Computed values

crystal & symmetry & system & lab value & functional & remark & result \\
\hline
In6AlP7 & R3m & - & - & DFT-r2SCAN & - & min. optical phonon freq. at Γ (imag. as negative) 32.55 cm⁻¹; lattice thermal conductivity (κ_xx + κ_yy + κ_zz)/3 at 300 K 34.65 W/m·K; 300 K lattice thermal conductivity (LTC) transverse to the c axis 38.79 W/m·K; lattice thermal conductivity parallel to c (300 K) 26.37 W/m·K; mean κ_lat of the monoisotopic crystal at T = 300 K 34.84 W/m·K \\
Zr3S2Se2Te2 & P3m1 & - & - & rVV10 & - & elastic stiffness coefficient c33 42.28 GPa; elastic stiffness coefficient c44 10.34 GPa; Poisson's ratio (Hill) 0.252 \\
β-magnesium silicide & - & +2.4% uniaxial strain along [001], other dimensions held & unstrained Mg2Si (Fm-3m): highest zone-centre phonon 267 cm⁻¹ (at 300 K) & DFT-HSE06 & without LO-TO splitting & top zone-centre optical mode 270 cm⁻¹ \\
YMoSn & P4/nmm & - & - & DFT (LDA) & doubtful: it includes the strain energy of another functional's geometry & formation energy per atom -0.26 eV atom⁻¹ \\
BaCaGeS4 & P2_1/m & - & - & AM05 & - & electron effective mass 0.83 m_e \\
Mg2Hg2Se3Te & R3m & +2% biaxial strain in the (11-20) plane & - & DFT-PBEsol & - & volume 29.7 Å³/atom \\
Pb3Sn2S4Se & R3m & +0.8% biaxial strain in the (0001) plane & - & DFT-r2SCAN & doubtful: the gap is so narrow that the bands may be crossed or inverted & calculated band gap E_g 0.13 eV \\
LaYSc2Au4Al4 & C2/m & - & - & r2SCAN+SOC & doubtful: it includes the strain energy of another functional's geometry & formation energy per atom -0.87 eV atom⁻¹ \\
HfVI6 & C2/m & +0.75% biaxial strain in the (0001) plane & - & HSE06+D3(BJ) & - & largest atomic spin magnetic moment 2.580 μ_B \\
Mo2S2SeTe & Cm & -1% biaxial strain in the (100) plane & - & r2SCAN+D3(BJ) & without LO-TO splitting & top zone-centre optical mode 436 cm⁻¹ \\
RbCl2 & C2/m & - & - & DFT-PBEsol & - & volume 34.8 Å³/atom \\
Cu2TlAlS4 & I-4 & - & - & SevenNet-l3i5 (machine-learned potential) & - & formation energy per atom -0.53 eV atom⁻¹ \\
KIn2F7 & Cmmm & - & - & DFT-PBEsol & - & formation energy per atom -2.60 eV atom⁻¹ \\
Ti2CuGe & P4/mmm & -0.5% biaxial strain in the (001) plane & - & DFT-HSE06 & - & volume 14.7 Å³/atom \\
TiPdGeSi & Pmn2_1 & - & - & DFT-PBEsol & - & min. optical phonon freq. at Γ (imag. as negative) 105.9 cm⁻¹ \\
TiHf2B6 & P6/mmm & - & - & PET-OMAD-S (machine-learned potential) & without LO-TO splitting & top zone-centre optical mode 869 cm⁻¹ \\
Ag2SnSb & Fm-3m & - & - & DFT-HSE06 & without LO-TO splitting & top zone-centre optical mode 78 cm⁻¹ \\
LiBrF4 & I-4 & - & - & DFT-r2SCAN & - & lattice parameter a 6.428 Å; unit cell dimension c 4.382 Å; D_calc 2.987 g/cm³; average distance from each atom to its closest neighbor 1.877 Å; Br–neighbour distance averaged over the 4 closest atoms 1.911 Å \\
TiNi4Pt & F-43m & - & - & r2SCAN+rVV10 & - & DOS within ~0.2 eV of E_F 0.925 states/eV per atom \\
manganese disulfide (MnS2) & R-3m & - & - & N12 & - & magnetic moment 0.98 μB/atom \\
Ga4Al2N4SbP & Cm & - & - & DFT-PBEsol & - & volume 14.5 Å³/atom \\
Ga3AlNAs3 & Pm & +1% biaxial strain in the (001) plane & - & B3LYP & - & strain energy 2.457 meV/atom; average in-plane normal stress (+ tensile, − compressive) 1.783 GPa \\
CsCl-type LiPd & Pm-3m & +3% biaxial strain in the (111) plane & - & DFT-r2SCAN & without LO-TO splitting & top zone-centre optical mode 396 cm⁻¹ \\
CaC2N2Se2 & C2/c & - & - & M08-SO & - & calculated band gap E_g 6.26 eV \\
Rb2NaInBr4 & P2/m & - & - & DFT-r2SCAN & - & D_calc 3.576 g/cm³; average distance from each atom to its closest neighbor 3.219 Å; lattice parameter a 8.059 Å; unit-cell edge length b 4.677 Å; unit cell dimension c 8.196 Å; β (conventional cell) 109.2 deg \\
HHgOF & Pnma & - & - & rMGGAC & - & hole conductivity effective mass (directional harmonic mean) 1.485 m_e \\
Pt2AuAl & P4/mmm & on the lattice of Pt2CuAl & - & DFT-PBEsol & doubtful & Fermi velocity averaged over the Fermi surface 3.497 10⁵ m/s \\
ScAlGe & P-62m & - & - & rSCAN & - & volume 17.8 Å³/atom \\
CoNiZnSn & I-4m2 & on the lattice of CoNiZnGe & - & DFT-HSE06 & - & magnetic moment 0.37 μB/atom \\
TaNbN2 & Pmma & - & - & DFT-PBEsol & - & bulk resistivity at room temperature 19.0 uOhm cm \\
TaNbRh4Al6 & I4/mmm & - & - & DFT-r2SCAN & without LO-TO splitting & top zone-centre optical mode 403 cm⁻¹ \\
calcium titanate-type magnesium aluminate & - & +0.5% uniaxial strain along [001] & unstrained MgAl2O4 (Fd-3m): electronic permittivity 3 (from n squared); unstrained MgAl2O4 (spinel, Fd-3m): refractive index 1.72 (visible light) & DFT-r2SCAN & - & min. optical phonon freq. at Γ (imag. as negative) 118.4 cm⁻¹; mean clamped-ion dielectric constant 3.090; isotropically averaged refractive index n(λ → ∞) 1.758 \\